We ran DFT-r2SCAN on scheelite-type YVO4 (-2% (100) biaxial strain) (remark: without LO-TO splitting) and found that its highest optical phonon frequency at Γ is 863 cm^-1. Measurements on unstrained YVO4 (I41/a) find a highest zone-centre phonon of 829.4 cm⁻¹ (Raman scattering).

When Al1 Zr2 in I4/mcm, no. 140 (using the Zr2Si cell parameters) is calculated with DFT-r2SCAN (remark: without LO-TO splitting), the highest optical phonon frequency at Γ is 405 cm^-1.

When Ag1 Br5 Li4 in R3m, no. 160 is calculated with DFT-PBEsol (remark: without LO-TO splitting), the highest optical phonon frequency at Γ is 361 cm^-1.

We ran PET-OMat-S (machine-learned potential) on Al5 Ru1 in P-3m1, no. 164 (remark: without LO-TO splitting) and found that its highest optical phonon frequency at Γ is 348 cm^-1.

When Ru4 Ti1 Y3 in P4/mmm, no. 123 is calculated with PET-OMat-S (machine-learned potential) (remark: without LO-TO splitting), the highest optical phonon frequency at Γ is 282 cm^-1.

We ran PET-OMat-S (machine-learned potential) on C1 Ga1 Nb1 Sc2 in P4/mmm, no. 123 (remark: without LO-TO splitting) and found that its highest optical phonon frequency at Γ is 630 cm^-1.

We ran DFT-r2SCAN on S1 Se4 Zn5 in R3m, no. 160 (-2.4% (11-20) biaxial strain) (remark: without LO-TO splitting) and found that its highest optical phonon frequency at Γ is 332 cm^-1.

We ran PET-OMAD-S (machine-learned potential) on Al8P5Sb3 in Pm (on the lattice of Ga8P5Sb3) (remark: without LO-TO splitting) and found that its highest optical phonon frequency at Γ is 435 cm^-1.

When Ba1 In2 Sr1 Zn2 in P-3m1, no. 164 is calculated with SG4 (remark: without LO-TO splitting), the highest optical phonon frequency at Γ is 153 cm^-1.

We ran optPBE-vdW on Ir2 La1 in Fd-3m, no. 227 (remark: without LO-TO splitting) and found that its highest optical phonon frequency at Γ is 187 cm^-1.

We ran SevenNet-l3i5 (machine-learned potential) on Ag3 Cu1 Ti2 in P-6m2, no. 187 (remark: without LO-TO splitting) and found that its highest optical phonon frequency at Γ is 206 cm^-1.

We ran DFT-r2SCAN on Li3H2F in P-3m1 (remark: without LO-TO splitting) and found that its highest optical phonon frequency at Γ is 1144 cm^-1.

We ran DFT-PBEsol on Al1 As2 Ga1 in R3m, no. 160 (remark: without LO-TO splitting) and found that its highest optical phonon frequency at Γ is 370 cm^-1.

We ran DFT-HSE06 on InNiVBr6 in P312 (remark: not the ground state; without LO-TO splitting) and found that its highest optical phonon frequency at Γ is 218 cm^-1.

When Au4 H4 S3 Se1 in Cm, no. 8 (-0.8% (100) biaxial strain) is calculated with r2SCAN+D3(BJ) (remark: without LO-TO splitting), the highest optical phonon frequency at Γ is 2517 cm^-1.

When Ru3RhSn8 in P422 (+2% biaxial strain in the (100) plane) is calculated with DFT-PBEsol (remark: without LO-TO splitting), the highest optical phonon frequency at Γ is 220 cm^-1.